First-principles data

[PET-MAD-S 1.6 (machine-learned potential)] KI in Pm-3m: Voigt–Reuss–Hill shear modulus = 7.97 GPa, E_Hill = 20.26 GPa, C11 = 37.67 GPa, C12 = 3.29 GPa, C44 = 4.49 GPa, polycrystalline Poisson's ratio ν (Hill average) = 0.271 [experiment: KI (Fm-3m): shear modulus = 6.21 GPa, Poisson's ratio = 0.29 (isotropic average of measured elastic constants); KI (NaCl structure, Fm-3m): Young's modulus = 15.34 GPa (polycrystal, 298 K, Voigt-Reuss-Hill average of single-crystal constants, from single-crystal elastic constants)]
[DFT-PBEsol] wurtzite InP: Voigt–Reuss–Hill shear modulus = 31.95 GPa, E_Hill = 82.63 GPa, C11 = 112.9 GPa, C12 = 49.00 GPa, C13 = 36.45 GPa [experiment: InP (F-43m): shear modulus = 34.3 GPa (isotropic average of measured elastic constants), Young's modulus = 89 GPa]
[DFT-PBEsol] Ga2CS in R3m, uniaxially strained by -2% along [0001]: lowest zone-center optical phonon frequency (negative if imaginary) = 96.61 1/cm
[hybrid DFT (HSE06)] CdI2, 2D sheet, in-plane strain: +1.6%, biaxial: calculated band gap = 3.59 eV
[DFT-PBE] MnFePtPd in P4mm: magnetization M = 0.00 μB/atom
[rSCAN] CoNiCu2 in P3m1, biaxial ε∥ = -3%, (0001) plane: magnetization M = 0.61 μB/atom
[DFT (r2SCAN)] NaCaNbBiO6 in F-43m: calculated band gap = 0.00 eV
[r²SCAN+D3(BJ)] Rb4GaVF12 in P-3m1, ε = +3% along [0001], all other strain components zero: calculated band gap = 1.19 eV
[GFN1-xTB (tight binding)] PbSi3C2Ge2 in P3m1: average volume per atom = 18.4 Å³/atom
[SevenNet-0 (machine-learned potential)] CoPd in Pm-3m: ΔE (vs. P-6m2 phase) = 88.57 meV atom⁻¹
[BLYP] MgZn3O4 in P3m1 (remark: doubtful: it includes the strain energy of another functional's geometry): formation energy = -2.05 eV atom⁻¹
[DFT (LDA)] W3SnSSe7 in P3m1, under biaxial strain of -2.4% in the (0001) plane, other dimensions fixed: electronic density of states near the Fermi level (within about 0.4 eV) = 0.188 states/eV per atom